Computed values

MACE-MPA-0 (machine-learned potential) gives NbMoCN (space group P3m1) a softest optical mode frequency at q = 0 (negative if unstable) of 139.5 1/cm. HSE03 gives MnS (space group Cmc21) a magnetization M of 0.00 μB per atom. GGA-PBE gives C11b MoSi2 (-0.8% uniaxial strain along [110]) a mean lateral strain ε_lat of 0.109 %. HSE predicts that NaNdO2 (space group I41/amd) has a calculated energy band gap of 3.80 eV. GGA-PBEsol gives BaCaW2O8 (space group I-4) (at 15 GPa) a hole effective mass (harmonic mean over directions) of 1.665 m0. GGA-PBEsol gives YAl4N5 (space group C2/m) a softest optical mode frequency at q = 0 (negative if unstable) of 180.1 1/cm, a relative permittivity εr (electronic contribution, averaged over directions) of 6.497 and a polarization-averaged long-wavelength refractive index of 2.549. GGA-PBEsol predicts that H2CdGeO4 (space group Pm) has a static k value of 15.6. PET-OMat-S (machine-learned potential) predicts that PbSnSSe (space group Amm2) (at 4 GPa) has an atomic volume of 24.9 Å^3/atom. GGA-PBE gives TaNb3N4 (space group P-6m2) an atomic volume of 10.9 Å^3/atom. GGA-PBE gives Mo2Re2ZnAl (space group Cm) an atomic volume of 15.1 Å^3/atom. PET-OMat-S (machine-learned potential) predicts that GaAlP2 (space group P3m1) has an E_form of -0.52 eV/atom. GGA-PBE predicts that MgCd2ZnTe4 (space group I-4) (+1% biaxial strain in the (001) plane) has a lattice constant a of 6.544 Å, a c-axis length of 12.79 Å, a ρ of 5.000 g/cm3, an avg. NN distance rNN of 2.755 Å, a minimum first-shell coordination distance d_min of Mg of 2.817 Å and a maximum first-shell bond length around magnesium of 2.817 Å. HSE06@PBE predicts that chalcopyrite MgSiP2 (space group I-42d) (+1.6% uniaxial strain along [001], other dimensions held) has a calculated energy band gap of 2.03 eV. Measurements on unstrained MgSiP2 (chalcopyrite, I-42d) find a band gap of 2.03 eV. GGA-PBE gives MoO3 (space group Pm-3m) (remark: doubtful) an atomic volume of 13.9 Å^3/atom. In the lab, MoO3 (Pnma) shows a volume of 12.68 Å³/atom (293 K, diffraction). r²SCAN gives TaW2Mo3C6 (space group P3m1) an atomic volume of 10.6 Å^3/atom. r²SCAN predicts that AgInBi2 (space group P-6m2) has a ρ of 9.263 g/cm3, an avg. NN distance rNN of 2.994 Å, a lattice constant a of 4.613 Å, a c-axis length of 12.46 Å and an avg. NN distance at the Bi site (6 neighbors) of 3.094 Å.